[hybrid DFT (HSE06)] Pd2CsO3 [R-3m, No. 166]: calculated lowest direct bandgap = 2.33 eV, calculated electronic band gap E_g with SOC included = 1.95 eV, crystal density = 5.86 g cm⁻³, energy relative to the most stable decomposition products = -41 meV atom⁻¹
[r2SCAN+rVV10] CdHgTeS [R3m, No. 160]: crystal density = 6.60 g cm⁻³, energy relative to the most stable decomposition products = 85 meV atom⁻¹, E_coh per atom = 2.30 eV atom⁻¹, DOS(E_F) = 0.01 per eV per atom
[a thermal average over PBEsol's bands (fitted to HSE06's, with spin-orbit coupling)] Zn4OS3 [P-43m, No. 215]: conductivity effective mass of holes from the HSE06 band structure = 1.092 m_0
[DFT (r2SCAN)] Co3Fe2Si [Cmmm, No. 65], (100) facet: surface energy σ = 2.42 J/m2
[r2SCAN, quasi-harmonic to first order] MnPt7 [Fm-3m]: mean linear thermal expansion coefficient at 300 K from r2SCAN = 9.6 ppm/°C, r2SCAN average linear TEC in the range 300–1000 K = 10.0 ppm/°C, r2SCAN Grüneisen parameter γ at 300 K = 2.58, thermal pressure coefficient αK_T at 300 K calculated with r²SCAN = 7.02 MPa/K
[r2SCAN+U] Cr4K2O13 [Pc, No. 7]: compression modulus = 16 GPa
[r2SCAN+rVV10] Bi3O2S3 [I4/mmm, No. 139]: crystal density = 7.63 g cm⁻³, energy relative to the most stable decomposition products = 31 meV atom⁻¹, E_coh per atom = 3.66 eV atom⁻¹
[DFT (r2SCAN)] BaSiO3 [P21/c, No. 14]: lattice contribution to the thermal conductivity at 300 K, maximized over direction (Boltzmann equation, r2SCAN functional) = 1.87 W/m·K
[DFT (r2SCAN)] Hf3LiN4 [I4/mmm, No. 139]: crystal density = 11.17 g cm⁻³, energy relative to the most stable decomposition products = 13 meV atom⁻¹, E_coh per atom = 6.79 eV atom⁻¹, DOS(E_F) = 0.13 per eV per atom
[derived from AMSET without the carriers' screening of phonons (r2SCAN's bands fitted to HSE06's, with spin-orbit coupling), and from the phonons' Boltzmann equation (r2SCAN+rVV10)] K2TeSe3 [P21/c]: figure of merit zT at 600 K and optimal hole doping, with κ_l scaled from its 300 K value = 0.0342
[DFT (r2SCAN)] Pb2PtO4 [Pbam]: volume per atom = 16.5 Å³ per atom [experiment: volume 16.30 Å³/atom (diffraction)]
[DFT (r2SCAN)] HgCd4Te5 [I-4], (210) surface: E_vac − E_VBM = 5.42 eV
[Meep, on r2SCAN] Gd4SiS3 [I4/mmm, No. 139]: wire-grid polarisation extinction ratio for 193 nm light = 28.8 dB, optical transmission through the wire-grid polarizer (WGP) at 193 nm = 27 %
[strained cells' stresses (r2SCAN)] ordered Mg0.75Zn0.25O [Pm-3m, No. 221]: longitudinal modulus used as AMSET input = 332 GPa
[r2SCAN with the coupling to phonons] Ga5ZnTi4 [P4/m, No. 83]: Sommerfeld constant from r2SCAN with any spin-orbit coupling correction included = 16.64 mJ/(mol K²)
[DFT (r2SCAN)] BeGeAsP [Cc, No. 9], (100) facet (remark: may be polar): surface energy σ = 1.21 J/m2
[phonons at Γ and the response to a field (r2SCAN+rVV10)] Be2MgTe3 [Cmc21, No. 36], temperature: 900, carriers: electrons, doping: 19: static dielectric constant ε_s (AMSET input) = 8.2, polar phonon effective energy ħω_eff = 44 meV
[hybrid DFT (HSE06)] HgNb2O6 [Pbcn]: calculated lowest direct bandgap = 2.96 eV, calculated electronic band gap E_g with SOC included = 2.93 eV, crystal density = 7.10 g cm⁻³, energy relative to the most stable decomposition products = 56 meV atom⁻¹
[hybrid DFT (HSE06)] Ca2Sn3O8 [C2/m]: calculated lowest direct bandgap = 4.59 eV, calculated electronic band gap E_g with SOC included = 4.32 eV
[r2SCAN with the gap of HSE06, with independent particles] M-type GdTaO4 [C2/c]: imaginary part of the film's refractive index at 193 nm = 0.48, refractive index n of the film at 193 nm = 2.94
[DFT (r2SCAN)] InZnBa3 [Pmc21, No. 26], (120) facet: surface energy σ = 0.41 J/m2
[r2SCAN with the gap of HSE06, with independent particles] Al2MnSi [P21/c, No. 14]: imaginary part of the film's refractive index at 365 nm = 2.03, refractive index n of the film at 365 nm = 4.35
[r2SCAN+D3] KSbS2 [C2/c, No. 15]: wavenumber of the strongest IR band = 136 cm^-1, IR intensity of the strongest mode = 807 km/mol per formula unit, total IR intensity per unit volume = 12.49 km/mol per Å³, strength of the most intense infrared absorption line normalised to the summed strength of all lines = 57 %, frequency of the highest optical mode at q = 0 neglecting LO–TO splitting = 333 cm^-1
[DFT (r2SCAN)] BiGa2As [I-42d, No. 122]: volume per atom = 27.0 Å³ per atom
[AMSET, without screening, in r2SCAN with spin-orbit coupling] chalcopyrite MgSiAs2, temperature: 600, carriers: electrons, doping: 19: AMSET-calculated electron mobility μ_e at 600 K = 109 cm²/Vs, Seebeck coefficient calculated with AMSET at 600 K and an electron concentration of 10¹⁹ cm⁻³ = -269 uV/K, n-type PF_max at 600 K calculated with AMSET = 15.3 μW/(cm K²)
[r2SCAN+rVV10] CdHg2Te2S [Imm2, No. 44]: total magnetic moment per atom = 0.00 μB per atom
[hybrid DFT (HSE06)] hexagonal LiIO3: calculated lowest direct bandgap = 5.33 eV, calculated electronic band gap E_g with SOC included = 5.19 eV [experiment: band gap 4.0 eV (298 K)]
[r2SCAN+rVV10] zinc-blende CdSe [F-43m, No. 216]: ΔE_f = -0.73 eV atom⁻¹ [experiment: CdSe (P63mc): formation enthalpy -144.8 kJ/mol]
[G0W0 with the Wannier-Mott model (from r2SCAN)] ordered Ga0.5Al0.5Sb [R3m, No. 160] (remark: with the binding by the Wannier-Mott model): calculated optical energy gap from BSE on top of G0W0 = 1.09 eV
[DFT (r2SCAN)] ScRhGa3 [Pnma], (101) surface: work function Φ = 3.98 eV
[DFT (r2SCAN)] Mg2GaSbO6 [R3]: shear modulus = 92 GPa, E-modulus = 234 GPa
[DFT (r2SCAN)] GaCo4Fe [C2/m, No. 12]: shear modulus = 86 GPa, E-modulus = 223 GPa